Calculated properties

rock-salt CaSe (Fm-3m) by DFT-PBEsol (remark: without LO-TO splitting) -> ω_max(Γ) 182 cm^-1 [experiment: highest zone-centre phonon = 168 cm⁻¹ (single crystal, infrared reflection)]
Li2AgSn (F-43m) by PET-OMAD-S (machine-learned potential) -> volume per atom 17.0 Å^3/atom [experiment: volume = 17.58 Å³/atom (diffraction)]
cubic Li₈Te₃S (Pm3̄m) by DFT-PBEsol -> calculated energy band gap 2.26 eV
β1-Cu3Al (Fm-3m), at 20 GPa by DFT-PBEsol -> volume per atom 10.8 Å^3/atom
trigonal RuRh (P3̄m1) by DFT-PBEsol -> resistivity ρ at 300 K 8.8 uOhm cm
bcc V, +0.75% biaxial strain in the (110) plane by DFT-PBEsol -> density 6.507 g/cm3, mean nearest-neighbour distance 2.550 Å, shortest V nearest-neighbour distance 2.550 Å, longest V bond length in the first coordination shell 2.581 Å, (110) out-of-plane strain -1.055 % [experiment: unstrained V (bc cubic, Im-3m): density = 6 g/cm³ (293 K)]
rhombohedral HfZrN₂ (R3m) by PET-OMat-S (machine-learned potential) -> compression modulus 180 GPa
rock-salt SrTe (Fm3̄m) by DFT-PBE -> volume per atom 37.9 Å^3/atom
ZrSnS4 (I-4) by DFT-PBEsol -> Hill shear modulus 5.80 GPa, Hill-averaged Young's modulus 14.72 GPa, C11 15.50 GPa, C12 3.52 GPa, C13 13.61 GPa
trigonal HfNbCN (P3m1) by DFT-PBE -> density of states within about 0.2 eV of the Fermi energy 0.175 states/eV per atom, average band velocity magnitude at EF 4.658 10⁵ m/s
trigonal ScAgSe₂ (P3̄m1), +0.75% biaxial strain in the (0001) plane by rev-vdW-DF2 -> calculated energy band gap 0.66 eV
D022 TiAl₃ (I4/mmm), at 9 GPa by DFT-PBEsol -> cell length a 3.729 Å, c 8.350 Å, density 3.685 g/cm3, mean nearest-neighbour distance 2.637 Å, shortest Al nearest-neighbour distance 2.637 Å, longest Al bond length in the first coordination shell 2.799 Å [experiment: TiAl3 (D022, I4/mmm) at ambient pressure: a = 3.83, c = 8.57 Å; TiAl3 (I4/mmm) at ambient pressure: density = 3.36 g/cm³]
hexagonal Li₂CGe (P6₃/mmc) by DFT-PBEsol -> calculated energy band gap 0.00 eV
alpha-Zr (P63/mmc), -1% biaxial strain in the (0001) plane by DFT (r2SCAN) -> volume per atom 23.2 Å^3/atom [experiment: unstrained Zr (P63/mmc): volume = 23.28 Å³/atom (diffraction)]
Heusler LuNi2Sn (Fm-3m) by DFT-PBEsol -> C44 52.61 GPa, polycrystalline Poisson's ratio ν (Hill average) 0.344, longitudinal sound velocity vl (polycrystalline) 4.257 km/s, shear sound speed (polycrystalline) 2.078 km/s, Debye temperature from elastic wave velocities 277.5 K
K2S (Fm-3m), +3% uniaxial strain along [111] by GW (G0W0 from LDA) -> calculated energy band gap 4.06 eV
hexagonal AlMoC₂ (P6̄m2), on the lattice of AlNbC2 by DFT-PBEsol (remark: doubtful) -> electron-phonon coupling parameter 0.837
B1 SrSe by DFT (LDA) -> volume per atom 28.9 Å^3/atom [experiment: volume = 30.23 Å³/atom (diffraction)]
rhombohedral KAsS₂ (R3̄m) by DFT-PBE -> conduction-band effective mass 0.22 mₑ
trigonal Ga₂AlN₃ (P3m1) by DFT-PBEsol -> min. optical phonon freq. at Γ (imag. as negative) 121.5 cm^-1, direction-averaged lattice contribution to the thermal conductivity at room temperature 128.2 W m⁻¹ K⁻¹, basal-plane (⊥ c) lattice thermal conductivity at room temperature 145.3 W m⁻¹ K⁻¹, lattice thermal conductivity parallel to c (300 K) 93.92 W m⁻¹ K⁻¹, isotopically pure lattice thermal conductivity κ_pure at room temperature, averaged over x, y and z 142.3 W m⁻¹ K⁻¹
tetragonal Sc₂BC₂ (I4/mmm) by DFT (r2SCAN) -> ΔEf -0.77 eV atom⁻¹
B2 ZrRu (Pm-3m), at 4 GPa by DFT-PBEsol -> cell length a 3.211 Å, density 9.645 g/cm3, mean nearest-neighbour distance 2.781 Å, shortest Zr nearest-neighbour distance 2.781 Å, longest Zr bond length in the first coordination shell 2.781 Å, volumetric strain -1.918 % [experiment: ZrRu (Pm-3m) at ambient pressure: a = 3.25 Å (diffraction)]
xenotime YPO₄ (I4₁/amd) by DFT-PBEsol (remark: without LO-TO splitting) -> ω_max(Γ) 1031 cm^-1 [experiment: highest zone-centre phonon = 1058 cm⁻¹ (Raman)]
Pd (Fm-3m) by rVV10 -> volume per atom 15.8 Å^3/atom [experiment: volume = 14.71 Å³/atom (diffraction)]